Computed values

We ran r2SCAN on Fe4Co5Ga [No. 194] and found that its largest atomic magnetic moment is 3.05 Bohr magnetons, its saturation magnetic polarisation Js is 1.98 T, its unsigned degree of spin polarisation at EF is 100 % and its lowest energy among non-FM spin configurations, referenced to FM is 48 meV per magnetic atom. We ran r2SCAN+U on KNaNi2O4 [Pmm2] and found that its largest atomic magnetic moment is 1.79 Bohr magnetons, its saturation magnetic polarisation Js is 0.00 T and its lowest energy among non-FM spin configurations, referenced to FM is -142 meV per magnetic atom. We ran r2SCAN+rVV10 on FeUN2Br2 [No. 63] (remark: the magnetic order is undecided) and found that its largest atomic magnetic moment is 2.78 Bohr magnetons, its saturation magnetic polarisation Js is 0.00 T, its unsigned degree of spin polarisation at EF is 0.0 % and its lowest energy among non-FM spin configurations, referenced to FM is -2 meV per magnetic atom. As measured, ZrFe6Ge6 (P6/mmm) has an ordered moment of 1.96 μB (for Fe, 2 K, powder neutron diffraction). When ZrFe6Ge6 [P6/mmm] is calculated with PBE, the largest atomic magnetic moment is 2.02 Bohr magnetons, the saturation magnetic polarisation Js is 0.00 T, the unsigned degree of spin polarisation at EF is 0.0 % and the lowest energy among non-FM spin configurations, referenced to FM is -39 meV per magnetic atom. We ran r2SCAN on EuCoIrAs2 [No. 119] and found that its largest atomic magnetic moment is 6.81 Bohr magnetons, its saturation magnetic polarisation Js is 0.00 T, its unsigned degree of spin polarisation at EF is 0.0 % and its lowest energy among non-FM spin configurations, referenced to FM is -27 meV per magnetic atom. Experimentally, Mn2ScSbO6 (R3) has an ordered moment of 4.62 μB (for Mn, 4 K, neutron powder diffraction). We ran r2SCAN+U on Mn2ScSbO6 [No. 146] and found that its largest atomic magnetic moment is 4.18 Bohr magnetons, its saturation magnetic polarisation Js is 0.00 T and its lowest energy among non-FM spin configurations, referenced to FM is -17 meV per magnetic atom. When LuCr2O7 [P1] is calculated with r2SCAN+U (remark: the magnetic order is undecided), the largest atomic magnetic moment is 0.54 Bohr magnetons, the saturation magnetic polarisation Js is 0.06 T, the unsigned degree of spin polarisation at EF is 100 % and the lowest energy among non-FM spin configurations, referenced to FM is 1 meV per magnetic atom. When Na11Zr8Ti2S24 [C2/m] is calculated with PBEsol (remark: the magnetic order is undecided), the largest atomic magnetic moment is 0.55 Bohr magnetons, the saturation magnetic polarisation Js is 0.03 T and the unsigned degree of spin polarisation at EF is 59 %. We ran r2SCAN on SrPu2O6 [No. 151] and found that its largest atomic magnetic moment is 2.93 Bohr magnetons, its saturation magnetic polarisation Js is 0.59 T and its lowest energy among non-FM spin configurations, referenced to FM is 20 meV per magnetic atom. We ran r2SCAN+U on CuMnVO6 [No. 11] (remark: the magnetic order is undecided) and found that its largest atomic magnetic moment is 2.61 Bohr magnetons, its saturation magnetic polarisation Js is 0.33 T and its lowest energy among non-FM spin configurations, referenced to FM is 0.0 meV per magnetic atom. We ran r2SCAN on CeNi6Si2 [No. 63] and found that its largest atomic magnetic moment is 0.88 Bohr magnetons, its saturation magnetic polarisation Js is 0.00 T, its unsigned degree of spin polarisation at EF is 0.0 % and its lowest energy among non-FM spin configurations, referenced to FM is -5 meV per magnetic atom. We ran r2SCAN on URuGa [P-62m] and found that its largest atomic magnetic moment is 1.87 Bohr magnetons, its saturation magnetic polarisation Js is 0.43 T and its unsigned degree of spin polarisation at EF is 5 %.